Computed values

## cubic Pt1 Sb1 Te1 (space group P2<sub>1</sub>3)
DFT-r2SCAN results
bulk elastic modulus: 101 GPa

## monoclinic Al1 Co1 O3 (space group C2/m)
DD-r²SCANH results
calculated bandgap energy: 4.45 eV

## triclinic Pb1 Se4 Te8 Zn11 (space group P1)
DFT-HSE06 results
calculated bandgap energy: 1.64 eV

## orthorhombic C2 Pa1 Ta1 (space group Pnma), (1 0 1) slab
DFT-r2SCAN results
surface formation energy: 2.65 J/m²

## PdPtSe2 (space group P42/m)
r²SCAN+rVV10 results
calculated density: 9.70 g/cm³
energy above the convex hull of competing phases: 16 meV atom⁻¹
E<sub>coh</sub>: 4.36 eV atom⁻¹
D(E<sub>F</sub>): 0.02 per eV per atom

## orthorhombic Ag1 La4 Na1 O8 (space group Pmna)
DFT-r2SCAN results
ΔH<sub>f</sub>: -2.91 eV atom⁻¹

## tetragonal Al2 Ga1 V1 (space group I-4m2), (1 1 2) slab
r²SCAN+rVV10 results
workfunction: 4.37 eV

## Zr9Sn3C8 (space group R-3m), compare: mixture
DFT-PBEsol results
PBEsol band gap: 0.00 eV

## monoclinic Ge1 Na1 Se5 Sr5 (space group Cm)
DFT-r2SCAN results
bulk elastic modulus: 35 GPa

## monoclinic Al4 Ca7 Ge6 (space group C2/m)
DFT-r2SCAN results
calculated density: 3.31 g/cm³
energy above the convex hull of competing phases: 39 meV atom⁻¹
E<sub>coh</sub>: 3.67 eV atom⁻¹
D(E<sub>F</sub>): 0.22 per eV per atom

## Ni7CuSi4 (space group Pm)
DFT-r2SCAN results
average volume per atom: 10.8 A^3/atom

## BaAgHgAlS4 (space group I-4)
DFT-HSE06 results
average volume per atom: 24.1 A^3/atom

## monoclinic Ba1 Co1 S2 (space group P2<sub>1</sub>/m)
DFT-r2SCAN results
bulk elastic modulus: 51 GPa

## orthorhombic Bi3 Mn1 Rh1 (space group Cmmm)
r²SCAN+rVV10 results
ΔH<sub>f</sub>: -0.16 eV atom⁻¹

## trigonal As1 Hf2 Se2 Tl1 (space group P-3m1), (0001) slab
r²SCAN+rVV10 results
workfunction: 2.64 eV

## cubic H8 Ni7 (space group Fm-3m), (3 1 1) slab
RPBE results
E<sub>ad</sub> of H using RPBE: -0.44 eV

## orthorhombic Ir3 Os1 Rh2 (space group Cmmm)
DFT-r2SCAN results
ΔH<sub>f</sub>: -0.02 eV atom⁻¹

## tetragonal Ge2 Se6 Sn1 (space group I-42d)
DFT-r2SCAN results
net spin moment: 0.00 μ_B/atom

## hexagonal Mg1 O8 Rh3 Tl2 (space group P6<sub>3</sub>/mmc)
DFT-r2SCAN results
remark: the magnetic order is undecided
net spin moment: 0.00 μ_B/atom

## orthorhombic C3 Ga1 N1 Si3 (space group Pmm2), (1 2 2) slab
DFT-r2SCAN results
surface formation energy: 2.82 J/m²

## tetragonal Cu1 Ga1 Hg2 Te4 (space group I-42m)
r²SCAN+rVV10 results
net spin moment: 0.00 μ_B/atom

## monoclinic beryllium fluoride (space group C2/m)
r²SCAN+rVV10 results
average volume per atom: 16.6 A^3/atom
measured: BeF2 (P6222): volume = 12.43 Å³/atom (diffraction)

## monoclinic Mo2 Nb2 O14 W1 (space group C2/c)
r²SCAN+rVV10 results
calculated density: 4.82 g/cm³
energy above the convex hull of competing phases: 34 meV atom⁻¹
E<sub>coh</sub>: 6.30 eV atom⁻¹

## PdSn2 (space group Cmce), (221) surface
DFT-r2SCAN results
surface formation energy: 0.67 J/m²